Computed values

We ran r2SCAN on GeSi<sub>3</sub>C<sub>3</sub>Sn (space group Pm, no. 6) (under uniaxial strain of +0.75% in the [001] direction) and found that its longest Si–neighbour distance in the first coordination sphere is 2.037 Å and its mean transverse strain ε<sub>trans</sub> is -0.148 %. We ran PET-OMat-S (machine-learned potential) on Mo<sub>2</sub>SiGe<sub>3</sub> (space group Amm2, no. 38) and found that its volume per atom is 14.9 Å^3/atom. When YAgTi<sub>2</sub>O<sub>6</sub> (space group I-42m, no. 121) is calculated with r2SCAN, the volume per atom is 11.2 Å^3/atom. We ran optB88-vdW on GeSi11 (space group Pmm2) (remark: doubtful) and found that its average electron effective mass is 0.27 m_e. When LuSc5Ta2O14 (space group C2) is calculated with PBEsol, the reciprocal of the direction-averaged inverse hole effective mass is 1.775 m_e. When RbCoSnF<sub>7</sub> (space group Cmcm, no. 63) is calculated with PBE+U, the magnetization M is 0.00 μB per atom. We ran r2SCAN+rVV10 on NaCuI<sub>2</sub> (space group R-3m, no. 166) and found that its reciprocal of the direction-averaged inverse hole effective mass is 1.110 m_e. We ran HSE06@PBE on In5GaTe2Se4 (space group P3m1) (remark: doubtful: the gap is so narrow that the bands may be crossed or inverted) and found that its theoretical electronic band gap is 0.14 eV. We ran r2SCAN on SiC (space group P-6m2, no. 187) and found that its DOS near E<sub>F</sub> (about ±0.2 eV) is 0.262 states/eV per atom, its mean Fermi speed is 11.40 10⁵ m/s and its energy relative to wurtzite is 1476 meV/atom. We ran RPBE on Ga<sub>3</sub>Al<sub>3</sub>As<sub>5</sub>Sb (space group Cm, no. 8) (biaxially strained by +2% in the (001) plane) and found that its theoretical E<sub>g</sub>^dir is 0.530 eV. We ran EAM (force field) on CoPdNi (space group P3m1, no. 156) (biaxially strained by -3% in the (11-20) plane) and found that its strain energy per atom is 19.04 meV/atom and its average in-plane stress (tensile positive) is -8.151 GPa. When Sn3Si (space group P-4m2) (+1.6% uniaxial strain along [110]) is calculated with PBEsol+D3(BJ), the strain energy per atom is 1.218 meV/atom and the σ<sub>uniaxial</sub> (tensile > 0) is 0.855 GPa. When LiOs<sub>2</sub>CuO<sub>6</sub> (space group R32, no. 155) is calculated with PBE, the DOS near E<sub>F</sub> (about ±0.2 eV) is 0.679 states/eV per atom. We ran PET-OMat-S (machine-learned potential) on ZrSiO4 (space group F-43m) (at 5 GPa) and found that its min. optical phonon freq. at Γ (imag. as negative) is -116.5 1/cm. When Nd2Li3Ag (space group R-3m) (+3% uniaxial strain along [0001]) is calculated with PET-OMat-S (machine-learned potential), the volume per atom is 23.5 Å^3/atom. In the lab, BiOCl (P4/nmm) shows a volume of 18.49 Å³/atom (293 K, diffraction). We ran PBE+D3(BJ) on matlockite-type BiOCl and found that its volume per atom is 18.6 Å^3/atom.